First-principles data

Pb4SnS3Se2 (space group I4mm), uniaxial [100] strain of +0.5%
functional: DFT-r2SCAN
lattice constant c: 30.29 Å
calculated density: 7.234 g/cm^3
mean NN distance: 2.889 Å
shortest bond length from Sn to its first coordination sphere: 2.736 Å
longest Sn–neighbour distance in the first coordination sphere: 3.268 Å
mean transverse normal strain: -0.140 %

Hf2WC3 (space group I4/mmm)
functional: PET-OMat-S (machine-learned potential)
lowest zone-centre optic mode frequency (negative when imaginary): 104.6 1/cm

HfTiSi2 (space group R-3m)
functional: PET-OMat-S (machine-learned potential)
mean atomic volume: 17.8 Å³ per atom

WMoGe2Si2 (space group Amm2), under biaxial strain of +3% in the (001) plane
functional: PET-OMAD-S (machine-learned potential)
strain energy per atom: 31.74 meV per atom
average in-plane stress (tensile positive): 11.46 GPa

Ni7Ge2Si2 (space group P3m1), at a pressure of 2 GPa
functional: DFT-PBEsol
relative volume variation: -1.012 %

LiAlSn2O6 (space group Pmm2)
functional: DFT-PBE
unit-cell edge length a: 3.324 Å
unit-cell parameter b: 9.544 Å
lattice constant c: 3.972 Å
calculated density: 4.841 g/cm^3
mean NN distance: 1.967 Å

beta-PbO2, uniaxial [110] strain of +1.6%
functional: DFT-PBE
unit-cell edge length a: 5.136 Å
lattice constant c: 3.416 Å
calculated density: 8.816 g/cm^3
mean NN distance: 2.204 Å
shortest bond length from Pb to its first coordination sphere: 2.199 Å
longest Pb–neighbour distance in the first coordination sphere: 2.251 Å
experiment: unstrained PbO2 (P42/mnm): density = 9640 kg/m³, or 9.64 g/cm³ (298 K); unstrained PbO2 (rutile, P42/mnm): a = 4.95, c = 3.38 Å

WCrTe4 (space group P-6m2)
functional: DFT-r2SCAN
net magnetization: 0.36 μ_B/atom

alpha-Si3N4 (space group P31c)
functional: PBE0@PBE
calculated direct gap Eg,dir: 6.936 eV
experiment: optical gap = 5.6 eV (powder, diffuse reflectance edge)

KBiTe2 (space group R-3m), under biaxial strain of -0.8% in the (0001) plane
functional: DFT-PBE
remark: doubtful
one-third of the trace of the high-frequency dielectric tensor: 11.37
n_avg (long-wavelength limit, mean over directions): 3.372

Ta2NbWO8 (space group Imm2)
functional: DFT-r2SCAN
remark: doubtful: it includes the strain energy of another functional's geometry
formation energy: -2.60 eV per atom

TlAlF4 (space group P4/mmm), +3% uniaxial strain along [001], other dimensions held
functional: RPBE
calculated direct gap Eg,dir: 4.382 eV

TlGaF4 (space group I-4m2)
functional: DFT-PBEsol
harmonic mean of the directional hole effective masses: 1.245 m_0
VRH shear modulus G: 9.61 GPa
VRH-averaged elastic modulus E: 25.43 GPa
C11: 49.60 GPa
C12: 16.10 GPa

Au5Ag2 (space group R-3m), under biaxial strain of +1.5% in the (0001) plane
functional: EAM (force field)
mean atomic volume: 17.1 Å³ per atom

GaAlB2N4 (space group R3m)
functional: PET-OMAD-S (machine-learned potential)
lowest zone-centre optic mode frequency (negative when imaginary): 130.1 1/cm

CdSeO4 (space group Cmcm), at the lattice parameters of ZnSeO4
functional: DFT-PBE
calculated direct gap Eg,dir: 2.449 eV